LDA run on h-BN in P63/mmc finished: cell volume per atom = 9 Å³/atom [measured: volume 9.04 Å³/atom (diffraction)]
PBE+D3(BJ) run on Mo3NbS8 in P-6m2 finished: heat of formation = -1.0 eV/atom
GGA-PBE run on ScY2AlO6 in R3 finished: heat of formation = -3.3 eV/atom
GGA-PBEsol run on CrMgO2 in R-3m (remark: not the ground state; doubtful) finished: D(E) averaged from about 0.2 eV below to about 0.2 eV above E_F = 0.442 states/eV per atom, spin polarisation near the Fermi level = -26.34 %
MACE-MPA-0 (machine-learned potential) run on CoMnPdPt in Pmmm finished: bulk modulus = 176 GPa
GGA-PBEsol run on wurtzite BAs in P63mc finished: cell parameter a = 3.361 angstrom, lattice parameter c = 5.565 angstrom, density = 5.229 g/cm^3, avg. NN distance r_NN = 2.063 angstrom [measured: BAs (F-43m): density 5.22 g/cm³]
HSE06 run on As3Sc2Y in P4/mmm finished: computed bandgap = 0.0 eV
GGA-PBEsol run on N3NbTaTi in Imm2, +1.2% shear strain between [010] and [100] finished: D(E) averaged from about 0.2 eV below to about 0.2 eV above E_F = 0.424 states/eV per atom, elastic strain energy = 0.548 meV atom⁻¹, shear stress τ = 1.428 GPa
GGA-PBEsol run on Pb2HfNbO6 in P4/mmm, +2.4% biaxial strain in the (110) plane finished: D(E) averaged from about 0.2 eV below to about 0.2 eV above E_F = 0.436 states/eV per atom, elastic strain energy = 16.33 meV atom⁻¹, half-trace of the in-plane stress tensor (compression negative) = 7.950 GPa
GGA-PBEsol run on Hg3STe2 in P3m1, on the lattice of Cd3STe2 finished: D(E) averaged from about 0.2 eV below to about 0.2 eV above E_F = 0.062 states/eV per atom
GGA-PBEsol run on ScGaAlN3 in I4mm, -1% biaxial strain in the (001) plane (remark: doubtful) finished: static dielectric constant κ = 51
PET-MAD-S 1.6 (machine-learned potential) run on Ge3Si in P-4m2, -3% biaxial strain in the (100) plane, other dimensions held finished: softest optical mode frequency at q = 0 (negative if unstable) = 86.15 cm⁻¹